K3Y3AgMgGaSe3S6 in P1 by r²SCAN -> K_0 47 GPa
SrLaY4O8 in Pmn2_1 by r²SCAN -> K_0 122 GPa
K2MoSi3O9 in P-1 by r2SCAN+U -> K_0 76 GPa
Ca4Tc5O20 in I41/a by r²SCAN -> K_0 61 GPa
CsSc3Te4 in P-3m1 by r2SCAN+rVV10 -> K_0 44 GPa
ZrNi2Cu3 in Imm2 by r²SCAN -> K_0 174 GPa
Ga2S3 in I-4 by r2SCAN+rVV10 -> K_0 43 GPa [measured: Ga2S3 (Cc): bulk modulus 49 GPa (powder, high-pressure X-ray diffraction data of Lai et al.)]
Sr2AgP in R-3m by r²SCAN -> K_0 28 GPa
Mn5Al8 in I4/m by r²SCAN -> K_0 110 GPa
Ni2O3 in R-3 by r2SCAN+U -> K_0 214 GPa
KCuIr2O6 in P-31m by r²SCAN -> K_0 57 GPa
SrTh3Al8 in P6/mmm by r²SCAN -> K_0 77 GPa